Task: estimate the r2SCAN result for orthorhombic perovskite sodium tantalum oxide(010) surface (#62) (remark: may be polar).
Answer: surface energy γ 1.79 J/m2

Task: estimate the r2SCAN result for Mg2SrBa5Si4O16(001) surface (#3).
Answer: surface energy γ 0.89 J/m2

Q: What does r2SCAN give for the (310) surface of Bi2MgS4 (Fd-3m)?
A: The surface energy γ is 0.39 J/m2.

Q: What does r2SCAN give for BaLaGaTaN3 (Cmcm)?
A: The formation energy with respect to competing phases is 10 meV atom⁻¹ and the DOS(EF) is 0.10 per eV per atom.

Task: estimate the r²SCAN+rVV10 result for Sc3YC3 (#198).
Answer: shear modulus 52 GPa and E-modulus 133 GPa

Task: estimate the r²SCAN+rVV10 result for the (10-12) surface of Pm2Cd3F12 (P-3).
Answer: surface energy γ 0.94 J/m2

Task: estimate the r²SCAN+rVV10 result for Ge3Mo2O12 (#10).
Answer: crystallographic density Dx 5.54 g cm⁻³, formation energy with respect to competing phases 98 meV atom⁻¹ and crystal binding energy relative to isolated atoms 5.33 eV atom⁻¹

Task: estimate the r²SCAN+rVV10 result for In7AsP6 (R3).
Answer: atomic volume 25.8 Å^3/atom

In the lab, CuCrO2 (P63/mmc) shows a volume of 10.92 Å³/atom (diffraction).
Task: estimate the r²SCAN+U result for 2H delafossite cuprous chromite.
Answer: atomic volume 10.9 Å^3/atom

Task: estimate the r2SCAN result for Sr2MgMoO6 (I4/m).
Answer: crystallographic density Dx 5.29 g cm⁻³, formation energy with respect to competing phases -36 meV atom⁻¹ and crystal binding energy relative to isolated atoms 5.70 eV atom⁻¹

Q: What does r²SCAN+rVV10 give for MgBa2Li2Cs2F10 (#139)?
A: The magnetic moment is 0.00 Bohr magnetons per atom.

Task: estimate the r²SCAN+rVV10 result for Ga3PbLi5F18 (#150).
Answer: bulk modulus K 48 GPa

Q: What does HSE06 give for Ir2CdSe4 (#227)?
A: The theoretical minimum direct energy gap is 1.76 eV and the bandgap calculated with spin–orbit coupling (SOC) is 1.64 eV.

Q: What does r2SCAN give for the (0001) surface of Sc6Ta3C6S2Br (P63/mmc)?
A: The surface energy γ is 0.36 J/m2.

Task: estimate the r²SCAN+rVV10 result for InBaCl (#166).
Answer: formation energy from the elements -1.74 eV atom⁻¹

Task: estimate the r2SCAN result for Lu14Si14O47 (#1).
Answer: atomic volume 12.8 Å^3/atom